| crystal | space group | case | measured | theory | remark | result |
|---|---|---|---|---|---|---|
| CoNbTa2Zr2 | C2/m, monoclinic | - | - | SCAN | doubtful: the average over energy may be far from the value at the Fermi level itself, and can even change the other way | electronic DOS in a window of about ±0.2 eV centered on the Fermi energy 0.684 states/eV per atom |
| CH7N7O4 | Pc, monoclinic | -1% (001) biaxial strain | CH7N7O4 (Pc): a = 3.599 Å (single crystal, 293 K, single-crystal X-ray diffraction, on the paper's own axes) | r2SCAN+D3(BJ) | - | a-axis length 3.354 angstrom; length of lattice vector b 7.207 angstrom; c 13.96 angstrom; mass density 1.788 g cm⁻³; average nearest-neighbour interatomic distance 1.116 angstrom; minimum first-shell coordination distance d_min of O 1.222 angstrom |
| CuK2C2O6 | Fdd2, orthorhombic | external pressure of 3 GPa | CuK2C2O6 (Fdd2) at ambient pressure: density = 2.79 g/cm³ (single crystal); CuK2C2O6 (Fdd2): a = 11.425, b = 17.658, c = 6.154 Å (diffraction, on the paper's own axes) | DFT-r2SCAN | - | a-axis length 11.05 angstrom; length of lattice vector b 17.83 angstrom; c 5.752 angstrom; mass density 3.068 g cm⁻³; average nearest-neighbour interatomic distance 1.579 angstrom; minimum first-shell coordination distance d_min of O 1.253 angstrom |
| SrAuAs | P63/mmc | - | - | DFT-PBEsol | - | average volume per atom 24 Å^3/atom |
| AlGaAs2 | Pmm2, orthorhombic | - | - | DFT-PBEsol | - | average volume per atom 23 Å^3/atom |
| AlAgMgSe3 | Cm, monoclinic | under uniaxial strain of -2% in the [010] direction | - | DFT-r2SCAN | - | average volume per atom 25 Å^3/atom |
| Ru2Ta3CN4 | P3m1, trigonal | - | - | HSE12s | - | theoretical band gap 0.0 eV |
| Ca6As3P | Cm, monoclinic | - | - | DFT-PBEsol | - | harmonic average of the effective mass of holes over crystal directions 0.356 m_e |
| Mn4SiC2As | P-6m2, hexagonal | - | - | DFT-HSE06 | not the ground state | magnetization M 1.7 μB per atom |
| C12H12Se4 | C2/m, monoclinic | external pressure of 4.5 GPa | - | HSE06+D3 | - | average volume per atom 10 Å^3/atom |
| Bi4SrBaO12 | C2/m, monoclinic | -1.6% (001) biaxial strain | - | DFT-HSE06 | - | theoretical band gap 2.7 eV |
| Hg2Cu2Ca3P4 | P-3m1, trigonal | - | - | PET-OMAD-S (machine-learned potential) | - | average volume per atom 20 Å^3/atom |